Simulation summary

stibnite Sb2S3 [Pnma] / PBE+D3 / high-frequency dielectric constant ε∞: 14.8 [measured: electronic permittivity 7.2 (orthorhombic, in the basal plane)]
γ-InSe [R3m] / B3LYP (remark: it relaxed far from the starting structure) / heat of formation: -0.7 eV/atom [measured: formation enthalpy -118 kJ/mol (at 298 K)]